DFT results

r²SCAN gives IrRhO4 [#65] (remark: the magnetic order is undecided) a largest atomic moment of 0.16 μB, a magnetisation of 0.08 T and a size of the spin polarisation at Fermi level of 27 %.
When CrTe (P63/mmc) is measured, the ordered moment is 2.45 μB (NiAs type, for Cr) and the saturation magnetisation is 0.302 T (298 K). GGA-PBE gives NiAs-type CrTe [P63/mmc] a largest atomic moment of 3.64 μB, a magnetisation of 0.97 T, a size of the spin polarisation at Fermi level of 36 % and a lead of parallel spins over the best other order of 13 meV per magnetic atom.
r²SCAN predicts that Sr2Fe3RhSi4 [P-4m2] has a largest atomic moment of 2.45 μB, a magnetisation of 0.00 T, a size of the spin polarisation at Fermi level of 0.0 % and a lead of parallel spins over the best other order of -10 meV per magnetic atom.
r2SCANh gives cubic perovskite rubidium manganese fluoride a largest atomic moment of 4.25 μB, a magnetisation of 0.00 T and a lead of parallel spins over the best other order of -36 meV per magnetic atom.
GGA-PBE predicts that CuGdS2 [#14] has a largest atomic moment of 6.87 μB, a magnetisation of 0.00 T and a lead of parallel spins over the best other order of -4 meV per magnetic atom.
r2SCAN+U+rVV10 gives KLiMn2O4 [Pmn21] a largest atomic moment of 3.28 μB, a magnetisation of 0.00 T and a lead of parallel spins over the best other order of -64.2 meV per magnetic atom.
In the lab, Mn7LaO12 (C2/m) shows an ordered moment of 3.86 μB (monoclinic quadruple perovskite I2/m, for Mn, 1.5 K, neutron powder diffraction) and a net moment of 0.2 μB/atom (a remanent moment, at a low temperature, by magnetisation measurements, on a polycrystal). r2SCAN+U gives quadruple perovskite Mn7LaO12 [#12] a largest atomic moment of 3.58 μB, a magnetisation of 1.55 T, a size of the spin polarisation at Fermi level of 100 % and a lead of parallel spins over the best other order of 17 meV per magnetic atom.
r²SCAN predicts that CuAgF4 [#2] has a largest atomic moment of 0.68 μB, a magnetisation of 0.00 T and a lead of parallel spins over the best other order of -112 meV per magnetic atom.
GGA-PBE predicts that Ta3VO6 [P63/mcm] has a largest atomic moment of 1.75 μB, a magnetisation of 0.21 T, a size of the spin polarisation at Fermi level of 86 % and a lead of parallel spins over the best other order of 30 meV per magnetic atom.
r2SCAN+U+rVV10 gives FeBa2O3Br [#129] a largest atomic moment of 3.75 μB, a magnetisation of 0.00 T and a lead of parallel spins over the best other order of -148 meV per magnetic atom.
r2SCAN+U gives V2ZrMnO8 [#12] a largest atomic moment of 4.16 μB, a magnetisation of 0.00 T and a lead of parallel spins over the best other order of -3 meV per magnetic atom.
GGA-PBE predicts that ScGdSb [#129] has a largest atomic moment of 7.09 μB, a magnetisation of 1.03 T, a size of the spin polarisation at Fermi level of 38 % and a lead of parallel spins over the best other order of 14 meV per magnetic atom.
r²SCAN gives LuFe2Si2 [I4/mmm] a largest atomic moment of 2.55 μB, a magnetisation of 0.77 T, a size of the spin polarisation at Fermi level of 4 % and a lead of parallel spins over the best other order of 44 meV per magnetic atom.
r²SCAN gives Fe2Ge3As3 [#5] a largest atomic moment of 2.93 μB, a magnetisation of 0.00 T and a lead of parallel spins over the best other order of -118 meV per magnetic atom.
r²SCAN gives Tl3La10I4 [#157] a largest atomic moment of 0.21 μB, a magnetisation of 0.05 T, a size of the spin polarisation at Fermi level of 5 % and a lead of parallel spins over the best other order of 5 meV per magnetic atom.
Measurements on KMnF4 (P21/c) find an ordered moment of 3.06 μB (for Mn, low temperature, neutron diffraction). GGA-PBE gives potassium tetrafluoromanganate(III) (KMnF4) [#82] a largest atomic moment of 3.15 μB, a magnetisation of 0.45 T and a lead of parallel spins over the best other order of 13 meV per magnetic atom.